Formula	Space group	System	Theory	Remark	Result	experiment
C24H18N6	P-1	at 1 GPa	r2SCAN+D3(BJ)	doubtful: two programs disagree under rVV10	lattice parameter c 9.312 angstrom; volume change -6.827 %	C24H18N6 (P-1): a = 6.899, b = 8.655, c = 9.67 Å (single crystal, 298 K, single-crystal X-ray diffraction, on the paper's own axes)
LaInCaTe$_3$	Cmcm, no. 63	-	DFT-r2SCAN	-	heat of formation -1.27 eV atom⁻¹	-
AuNi2IO6	R3	-	DFT-HSE06	-	magnetization M 0.40 μB per atom	-
Fe3Ir8	C2/m	+3.38% shear strain between [001] and [010]	DFT-HSE06	-	magnetization M 0.96 μB per atom	-
TiTa2Ge2	P4/mbm	+2.25% shear strain between [001] and [100]	PET-OMAD-S (machine-learned potential)	-	E$_{strain}$ 2.901 meV/atom; stress in shear 2.579 GPa	-
ZrTe	P$\bar{6}$m2, no. 187	-	DFT-PBEsol	-	calculated VBM–CBM gap 0.00 eV	-
Cs3VO4	Imm2	-	LAK	-	heat of formation -2.41 eV atom⁻¹	-
In$_5$GaSb$_6$	P3m1, no. 156	at 6 GPa	DFT-r2SCAN	-	volume change -10.08 %	-